## hexagonal ZnBe5Zr3 in P-62m, #189
PBEsol, from the elastic constants results
polycrystalline longitudinal sound velocity: 6.93 km s⁻¹
shear-wave speed in the polycrystal: 4.23 km s⁻¹
Debye temperature θ_D calculated from elastic constants: 576 K

## LiBiP2O7 in C2
DD-r²SCANH with spin-orbit coupling results
calculated band-gap energy: 5.5 eV

## perovskite RhBiO3
HSE06 hybrid DFT results
calculated band-gap energy: 1.7 eV
measured: band gap 1.3 eV (powder, diffuse reflectance)

## orthorhombic Ce2Li2Si3 in Cmcm, #63
GGA-PBE results
volumetric mass density: 4.63 g cm⁻³
energy relative to competing phases: -16 meV/atom
cohesion energy: 4.23 eV atom⁻¹
DOS at the Fermi level: 1.43 per eV per atom

## CoMn(CO3)2 in P21/c
r2SCAN meta-GGA results
magnetization M: 0.0 μB/atom

## orthorhombic IrBiS3 in Pnma, #62
r²SCAN+D4 results
atomic volume: 20 Å^3/atom

## tetragonal Os2RuB2 in I4/mmm, #139
r2SCAN meta-GGA results
enthalpy of formation: 0.4 eV atom⁻¹

## GdNiC2 in Amm2
DFT-LDA results
calculated band-gap energy: 0.0 eV

## tetragonal MnMgN2 in I41/amd, #141
r2SCAN meta-GGA results
enthalpy of formation: -0.7 eV atom⁻¹

## Pd4BiSb12 in P1
r2SCAN meta-GGA results
atomic volume: 26 Å^3/atom

## tetragonal AgCs3I4 in P-421c, #114
HSE06 hybrid DFT results
calculated smallest direct gap: 4.22 eV

## MgPO3F in R-3
r²SCAN+rVV10 results
bulk modulus K: 46 GPa

## tetragonal Cu8Tl3S8 in I4/mmm, #139
r²SCAN+rVV10 results
volumetric mass density: 6.55 g cm⁻³
energy relative to competing phases: 37 meV/atom
cohesion energy: 3.71 eV atom⁻¹
DOS at the Fermi level: 0.56 per eV per atom

## tetragonal TiLiF4 in I41md, #109
r2SCAN meta-GGA results
magnetization M: 0.0 μB/atom

## rhombohedral Lu2NaKO4 in R-3m, #166
the Bethe-Salpeter equation (on r²SCAN's bands) results
S_1 exciton binding energy (BSE): 0.472 eV
energy separation from S_1 to the first bright excitonic state: 0.000 meV
energy difference ΔE between the first non-dark singlet state and the lowest singlet state: 0.000 meV
total oscillator strength of the first bright excitonic transition: 2.78 per nm³
lowest bright exciton oscillator strength for optimally polarised light: 4.2 per nm³

## orthorhombic InPdY in Pnma, #62
GGA-PBE results
magnetization M: 0.0 μB/atom

## orthorhombic BeIr2AcB in Fdd2, #43
GGA-PBE results
volumetric mass density: 12.45 g cm⁻³
energy relative to competing phases: -54 meV/atom
cohesion energy: 6.33 eV atom⁻¹
DOS at the Fermi level: 0.24 per eV per atom

## tetragonal CdPdTi4 in P4/mmm, #123
r2SCAN meta-GGA results
magnetization M: 0.0 μB/atom

## triclinic Na2B2Te3O13 in P1, #1
a learned potential, on a structure that the potential relaxed and DFT didn't results
mean atomic volume of the structure optimised with a machine-learned potential and not with DFT: 10.19 Å^3/atom
energy of formation ΔE_f from a machine-learned interatomic potential at the geometry optimized with that potential rather than DFT: -1.606 eV atom⁻¹
ΔE_MLIP vs. competing phases (MLIP-relaxed, not DFT-relaxed): 62 meV/atom

## orthorhombic Cr5As3 in Pnma, #62, compare: mixture
GGA-PBEsol results
volume V from the PBE functional revised for solids (PBEsol): 12.84 Å^3/atom
formation energy calculated with the PBEsol functional: -0.066 eV atom⁻¹
largest magnetic moment on any atom in GGA-PBEsol: 1.77 Bohr magnetons

## URuGe in Pnma
r2SCAN meta-GGA results
maximum local magnetic moment: 1.65 Bohr magnetons
net magnetization: 0.00 T
magnitude of the spin polarization at the Fermi level: 0.0 %
min(E_non-FM) − E_FM: -7 meV per magnetic atom

## triclinic CrAs2O7 in P1, #1
r2SCAN meta-GGA results
calculated smallest direct gap: 0.27 eV

## cubic HgIrSc2 in Fm-3m, #225
GGA-PBE results
atomic volume: 19 Å^3/atom

## tetragonal RuCrSr2O6 in I4/m, #87, double counting: following, kelvin: 600
PBEsol+DMFT at 600 K, paramagnetic results
charge gap of the paramagnetic DMFT solution: 1.3 eV
largest dynamically screened local magnetic moment along a single axis in the paramagnetic phase (DMFT): 2.8 Bohr magnetons
maximum root-mean-square z component of the instantaneous local moment in DMFT: 3.01 Bohr magnetons